Pt2W3 (space group P6_3/mmc) by HSE06 (remark: doubtful: it includes the strain energy of another functional's geometry) → formation energy 0.79 eV per atom
SnMg2Cs4Si (space group Amm2) by PBEsol+D3(BJ) → formation energy -0.19 eV per atom
InIrSr2O6 (space group C2/m) by MACE-MPA-0 (machine-learned potential) → formation energy -1.98 eV per atom
CuIrLa (space group Imma) by r2SCAN → formation energy -0.50 eV per atom
BiMnAsO5 (space group P-1) by PBEsol → formation energy -1.39 eV per atom
In2Al5P5As2 (space group R3m) by MACE-MPA-0 (machine-learned potential) → formation energy -0.45 eV per atom
CoIr2Ta (space group Ama2) by rMS-RPBEl → formation energy -0.52 eV per atom
AgV5C2 (space group Immm) by PBEsol → formation energy -0.26 eV per atom
strontium orthoplumbate (space group I4/mmm) by BEEF-vdW → formation energy -2.06 eV per atom; vs experiment: Sr2PbO4 (Pbam): formation enthalpy = -1565 kJ/mol (powder, 298.15 K, isoperibol solution calorimetry in 6M HCl)
SnZrCu4Te6 (space group Cm) by r2SCAN → formation energy -0.28 eV per atom
magnesium orthogermanate (space group C2/m) by RPA@r2SCAN → formation energy -2.48 eV per atom
HgEu (space group Pm-3m), relaxed from Pnma by PBEsol → formation energy -0.64 eV per atom
LaMg4Ge3 (space group P4/mmm) by HSE06 → formation energy -0.47 eV per atom
Hg4SnSe2Te3 (space group R3m) by PET-MAD-S 1.6 (machine-learned potential) → formation energy -0.13 eV per atom
Hg2Sn4Se5Te (space group P3m1) by OFR2 → formation energy -0.29 eV per atom
Sn4Ag2Co (space group C2/m) by r2SCAN → formation energy 0.07 eV per atom